Zr4HfSiN2 [P-6m2] was studied in HSE12s, where its atomic volume equals 16.5 Å3/atom.
Within PET-MAD-S 1.6 (machine-learned potential), SnCd4Se4Te [R3m, #160] ((0001)-plane biaxial strain: +1.6%) is found to have an atomic volume of 25.1 Å3/atom.
Within DFT (LDA), U2RuGa8 [P4/mmm, #123] (under uniaxial strain of +1.6% in the [001] direction) (remark: not the ground state; doubtful) is found to have an atomic volume of 17.4 Å3/atom. Experimentally, unstrained U2RuGa8 (P4/mmm) has a volume of 18.53 Å³/atom (diffraction).
Within DFT (r2SCAN), ScNi3B2 [P6/mmm, #191] is found to have an atomic volume of 10.3 Å3/atom.
C8H10ClNO [P-1, #2] was studied in rVV10, where its atomic volume equals 9.2 Å3/atom.
InAl5P2Bi4 [Cm, #8] was studied in DFT (r2SCAN), where its atomic volume equals 28.7 Å3/atom.
Within DFT (PBEsol), BaSiTe3 [C2/m, #12] is found to have an atomic volume of 34.1 Å3/atom.
HfZrNi8As4 [Cmmm, #65] ((100)-plane biaxial strain: +1%) was studied in DFT (r2SCAN), where its atomic volume equals 13.2 Å3/atom.
AuPt2CoGe2 [P-6m2, #187] was studied in DFT (PBEsol), where its atomic volume equals 14.7 Å3/atom.
Within DFT (r2SCAN), Cu3Tl2SeS [R3m] is found to have an atomic volume of 20.8 Å3/atom.
Within hybrid DFT (HSE06), Ti2Rh [I4/mmm, #139] is found to have an atomic volume of 15.1 Å3/atom.
orthorhombic lanthanum orthotantalate was studied in DFT (PBEsol), where its atomic volume equals 13.5 Å3/atom. Experimentally, LaTaO4 (Cmc21) has a volume of 13.61 Å³/atom (diffraction).
Cd2Zn3Ga3 [R32, #155] ((0001)-plane biaxial strain: +3%) was studied in r2SCAN+D3(BJ), where its atomic volume equals 17.4 Å3/atom.
Within DFT (r2SCAN), Ta4RhFe3 [P4/mmm] is found to have an atomic volume of 14.9 Å3/atom.
CuAu2In2 [P-3m1] was studied in PET-OMat-S (machine-learned potential), where its atomic volume equals 20.5 Å3/atom.
Within OFR2, WAl5 [R32, #155] is found to have an atomic volume of 15.0 Å3/atom.
Co3CuNi4 [Cm] (+1.5% biaxial strain in the (001) plane) was studied in EAM (force field), where its atomic volume equals 11.3 Å3/atom.
Within DFT (PBEsol), CaN6 [Fddd, #70] is found to have an atomic volume of 12.9 Å3/atom.
Within DFT (r2SCAN), SrRu2Sn2 [I4/mmm] is found to have an atomic volume of 22.9 Å3/atom.
Within DFT (LDA), ZrRuMnAl [F-43m, #216] is found to have an atomic volume of 14.3 Å3/atom.
Within MACE-MPA-0 (machine-learned potential), InCuAl2O4 [P-6m2, #187] is found to have an atomic volume of 11.4 Å3/atom.
Within DFT (r2SCAN), Sr2Mn4Si3Ge [Amm2] (at 8 GPa) (remark: doubtful: the cells may be in different spin or electronic states, so their differences needn't come from the stated change) is found to have an atomic volume of 16.7 Å3/atom.
Within DFT (r2SCAN), La2Cu2O5 [Pbam, #55] is found to have an atomic volume of 12.4 Å3/atom. In experiments on La2Cu2O5 (Pbam), the volume is 12.44 Å³/atom (10 K, diffraction).
YNbSe4 [C2/c, #15] ((100)-plane biaxial strain: +2.25%) was studied in DFT (r2SCAN), where its atomic volume equals 25.6 Å3/atom.